## HfTa2C3 (C2/m)
PET-OMAD-S (machine-learned potential) results
ΔE relative to the P2/m configuration: -9.926 meV/atom

## Sb3InSe2Te4, isolated sheet, in-plane uniaxial ε = +1.5%, ⊥ shortest lattice translation, other dimensions kept constant
PBE results
remark: doubtful
ionisation energy: 5.0 eV

## InAs (#12)
LDA results
average volume per atom: 21 Å³/atom
experiment: InAs (F-43m): volume = 27.79 Å³/atom (diffraction)

## hexagonal WO3 (#191)
PBE results
incompressibility: 178 GPa
experiment: WO3 (P21/c): bulk modulus = 27 GPa

## ordered W0.25Mo0.75 (#65), under uniaxial strain of -4.5% in the [010] direction
PBEsol results
min. optical phonon freq. at Γ (imag. as negative): 94.66 cm-1

## Nb5C2N3 (#166)
r2SCAN results
remark: doubtful
density of states N(E) averaged over approximately EF ± 0.2 eV: 0.385 states/eV per atom

## Zn3CdO2Te2 (#115)
PBE results
remark: doubtful
density of states N(E) averaged over approximately EF ± 0.2 eV: 0.045 states/eV per atom

## TiCeKO4 (#129)
MACE-MPA-0 (machine-learned potential) results
min. optical phonon freq. at Γ (imag. as negative): 49.66 cm-1

## ordered CdTe0.5S0.5 (#123)
LDA results
remark: doubtful
density of states N(E) averaged over approximately EF ± 0.2 eV: 0.267 states/eV per atom

## ordered W0.25Mo0.75Te2 (#44), under uniaxial strain of +0.5% in the [100] direction
rev-vdW-DF2 results
reciprocal of the direction-averaged inverse hole effective mass: 1.487 m0
energy relative to the unstrained structure: 0.212 meV/atom
uniaxial stress σ (positive in tension): 0.582 GPa

## beta-Si3N4 (P63/m), +1.5% uniaxial strain along [0001]
PBE results
a: 7.640 angstrom
lattice parameter c: 2.969 angstrom
density ρ: 3.104 g/cc
average nearest-neighbor distance ⟨dNN⟩: 1.744 angstrom
distance from nitrogen to the closest atom in its first coordination shell: 1.742 angstrom
largest N–ligand distance in the first coordination shell: 1.759 angstrom
experiment: unstrained Si3N4 (P63/m): density = 3.2 g/cm³ (ceramic, hot-pressed, >95% Si3N4); unstrained Si3N4 (hexagonal, P63/m): a = 7.608, c = 2.911 Å (298 K, hexagonal form with the shorter c axis)

## Ti3Pt3Ge2Si (C2221)
r2SCAN results
reciprocal of the direction-averaged inverse hole effective mass: 0.637 m0

## PtTi3Si4 (#11)
PET-MAD-S 1.6 (machine-learned potential) results
formation energy from the elements: -0.6 eV atom⁻¹

## In2NiCo (#123), +2% equibiaxial strain in (100)
r2SCAN results
density of states N(E) averaged over approximately EF ± 0.2 eV: 0.434 states/eV per atom
avg. Fermi velocity vF: 6.062 10⁵ m/s
spin polarization near the Fermi level: -21.10 %
highest spin moment of any atom: 1.296 μB

## TiZrPb2O6 (#123)
PBEsol results
remark: doubtful
electron effective mass: 0.27 m0

## ordered In0.375Al0.625N (#156), under uniaxial strain of +3% in the [0001] direction
PBEsol results
energy relative to the unstrained structure: 9.629 meV/atom
uniaxial stress σ (positive in tension): 8.639 GPa

## NaCu3S2 (C2/m)
PBEsol results
average volume per atom: 16 Å³/atom

## Al2Hf4CN (#164)
PET-OMat-S (machine-learned potential) results
min. optical phonon freq. at Γ (imag. as negative): 51.11 cm-1

## Sr2HgB2O6 (R-3m), on the lattice of Ba2HgB2O6
HSE06@PBE results
calculated lowest direct bandgap: 2.953 eV

## ordered Hf0.5Ti0.5S2 (#166)
PBEsol results
density of states N(E) averaged over approximately EF ± 0.2 eV: 0.412 states/eV per atom

## Sn3PO4F3 (#146), under uniaxial strain of +1.6% in the [1-100] direction
LAK results
electron effective mass: 0.80 m0

## MnS (P63/mmc), +1.12% shear strain between [1-100] and [0001]
WC results
net magnetization: 0.0 Bohr magnetons per atom

## GaPSe4 (#82), -3.6% equibiaxial strain in (001)
PBE results
reciprocal of the direction-averaged inverse hole effective mass: 0.647 m0
energy relative to the unstrained structure: 4.087 meV/atom
⟨σ∥⟩ (tension positive): -0.626 GPa

## Mo4N3 (I4/mmm)
PET-OMat-S (machine-learned potential) results
average volume per atom: 11 Å³/atom

## Pb2ScNbO6 (P4/mmm)
r2SCAN results
remark: doubtful
electron effective mass: 0.47 m0

## trigonal Te (#152), at 4 gigapascals
LDA results
average volume per atom: 29 Å³/atom
experiment: Te (P3121) at ambient pressure: volume = 33.99 Å³/atom (diffraction)

## WSSe, isolated sheet, strained +1.5% along both in-plane axes
PBEsol results
energy relative to the unstrained structure: 6.457 meV/atom
average in-plane stress (tensile positive): 2.388 N/m

## GeSi5 (#119), at 2 gigapascals
PET-OMAD-S (machine-learned potential) results
min. optical phonon freq. at Γ (imag. as negative): 101.8 cm-1

## NbTaNa2O6 (#25), at 6 gigapascals
r2SCAN results
remark: doubtful
reciprocal of the direction-averaged inverse hole effective mass: 1.557 m0

## GaInPAs (#24)
SevenNet-0 (machine-learned potential) results
VRH shear modulus G: 25.19 GPa
aggregate Young's modulus Y (VRH): 66.14 GPa
νH: 0.313
empirically estimated Vickers hardness: 3.803 GPa
longitudinal wave velocity of the polycrystalline aggregate: 4.360 km s⁻¹
polycrystalline transverse sound velocity: 2.275 km s⁻¹

## CuCaOS (#47)
PBE+U results
avg. Fermi velocity vF: 5.898 10⁵ m/s

## Ti2CaBaO6 (#225)
BLYP results
reciprocal of the direction-averaged inverse hole effective mass: 1.138 m0